First-principles data

At the HSE12s level, Sc₂Co (space group I4/mcm) shows a density of states within about 0.4 eV of the Fermi energy of 0.846 states/eV per atom.
At the MACE-MPA-0 (machine-learned potential) level, Ba₂Bi₂O₅ (space group Ima2) shows an E_form of -1.98 eV/atom.
At the r²SCAN+D3(BJ) level, HgGaAlTe3Se (space group P1) (remark: doubtful: it includes the strain energy of another functional's geometry) shows an E_form of -0.47 eV/atom.
At the GGA-PBEsol level, Hg4Al (space group Immm) shows a density ρ of 12.60 g/cm^3, a mean nearest-neighbour distance of 3.076 Å, a unit cell dimension a of 3.233 Å, a lattice parameter b of 4.199 Å, a cell length c of 16.10 Å and an average distance from the Hg site to its 12 nearest neighbors of 3.153 Å.
According to PET-MAD-S 1.6 (machine-learned potential), AlB₄As₅ (space group R3m) has a bulk modulus B of 109 GPa.
According to OFR2, TiPdAl (space group P6₃/mmc) has a volume per atom of 15.0 Å³ per atom.
According to GGA-PBEsol, Ba₄PCl₅ (space group Immm) has a static dielectric constant κ of 10.3.
According to PET-MAD-S 1.6+D3(BJ) (machine-learned potential), Cs₃At₂IBr₃Cl₃ (space group Cm) has a lowest zone-center optical phonon frequency (negative if imaginary) of 31.29 1/cm.
According to GGA-PBEsol, La2AgIn3 (space group P3m1) has a volume per atom of 26.6 Å³ per atom.
According to r²SCAN, Mn₂InC₂ (space group Cmmm) (remark: not the ground state; doubtful) has a volume per atom of 12.4 Å³ per atom.
According to r²SCAN+SOC, Nb₂Mo (space group I4/mmm) has a volume per atom of 17.1 Å³ per atom.
According to GGA-PBEsol, SrRu₂BGe₂ (space group P4/mmm) has a stiffness matrix element C33 of 195.2 GPa, a stiffness matrix element C44 of 65.47 GPa, a free-carrier plasma energy averaged over all directions of 3.724 eV, an ab-plane unscreened plasma frequency of 3.560 eV, a ħω_p,c of 4.032 eV and a ρ_0λ averaged over transport directions of 17.80 10⁻¹⁶ Ω m².
According to DFT-LDA, Li2SiF6 (space group P-31m) has a direction-averaged optical dielectric constant of 2.067, a long-wavelength index of refraction (isotropic average) of 1.438 and an extraordinary minus ordinary refractive index of 0.001.
According to HSE, ordered PbS₀.₈Se₀.₂ (space group C2/m) (remark: doubtful) has an electron effective mass m* of 0.16 m_0.
At the r²SCAN level, Ga2AlN2P (space group Imm2) (+0.5% biaxial strain in the (100) plane) (remark: without LO-TO splitting) shows a maximum zone-center phonon frequency (no LO-TO splitting) of 653 1/cm.
At the GGA-PBEsol level, Ti4MoCu3 (space group P4mm) shows a bulk modulus B of 151 GPa.
According to GGA-PBEsol, Cd₂Zn₄SeS₅ (space group P1) (+3% uniaxial strain along [001]) has a volume per atom of 21.6 Å³ per atom.
According to GGA-PBEsol, RbLi₂InCl₆ (space group R3̄) has a G_VRH of 8.34 GPa, a Young's modulus E in the Hill approximation of 21.34 GPa, a stiffness matrix element C11 of 35.93 GPa, a stiffness matrix element C12 of 11.45 GPa, a stiffness matrix element C13 of 7.23 GPa and a stiffness matrix element C33 of 25.09 GPa.
According to r²SCAN+D3(BJ), TiPt₂S₃Se₃ (space group Cm) (-2.25% biaxial strain in the (001) plane, other dimensions held) has an elastic strain energy of 12.83 meV atom⁻¹ and a mean in-plane stress (negative in compression) of -4.676 GPa.
At the HSEsol level, MgYLu₂O (space group P4/mmm) (on the lattice of MgYSc2O) shows a density of states within about 0.2 eV of the Fermi energy of 0.386 states/eV per atom.
At the PET-OMat-S (machine-learned potential) level, BaCa₂SeO₆ (space group R3̄) shows a volume per atom of 14.8 Å³ per atom.
At the HISS level, Nb₅Fe (space group Cmmm) shows a volume per atom of 16.6 Å³ per atom.
At the RPA@r²SCAN level, TiAuGa (space group F4̄3m) shows an E_form of -0.38 eV/atom.
According to PBEsol+DMFT, Pd₃InC (space group Pm3̄m) has a max. long-lived d moment (PM state) of 0.015 μB, a max. instantaneous d moment of 0.832 μB and a quasiparticle mass renormalisation of 1.028.
At the HSE level, CdZnAlIn3O8 (space group R3m) shows a density ρ of 6.457 g/cm^3, a mean nearest-neighbour distance of 2.002 Å, a unit cell dimension a of 6.347 Å, a cell length c of 14.98 Å, an average distance from In to its 4 nearest neighbors of 2.147 Å and an average distance from Al to its 4 nearest neighbors of 1.868 Å.
According to r²SCAN, CuAl2-type Ta2Ni (space group I4/mcm) has a lowest zone-center optical phonon frequency (negative if imaginary) of 80.48 1/cm.
At the optB88-vdW+SOC level, Cr₂FeAl (space group Pmmm) (+1.2% biaxial strain in the (001) plane) (remark: doubtful) shows a calculated bandgap energy of 0.00 eV.
According to DFT-LDA, AgAl₂Se₃I (space group Cm) has a calculated smallest valence-to-conduction band gap at the same k-point of 1.269 eV.
At the OFR2 level, Hf2Ti3Rh (space group R-3m) shows a density of states within about 0.2 eV of the Fermi energy of 1.331 states/eV per atom.
At the HSE level, CuAlSnTe₄ (space group I4̄) (remark: without LO-TO splitting) shows a maximum zone-center phonon frequency (no LO-TO splitting) of 306 1/cm.
At the PET-OMat-S (machine-learned potential) level, V₂Pb (space group I4/mmm) shows a volume per atom of 17.0 Å³ per atom.
When unstrained Nb2O5 (C2/m) is measured, the volume is 14.64 Å³/atom (diffraction). According to TM, R-Nb₂O₅ (-2% uniaxial strain along [010]) has a volume per atom of 14.0 Å³ per atom.